{"compound": "Fe3Al", "space_group": "Fm-3m, cubic", "experiment": "ordered moment 1.46 μB (for Fe, Fe II site, average)", "method": "HSEsol", "Fe spin moment [μB]": 3.06}
{"compound": "SbO2", "space_group": "Pna21", "experiment": "volume 12.90 Å³/atom (diffraction)", "method": "RPBE", "V/N [Å³ per atom]": 14.1}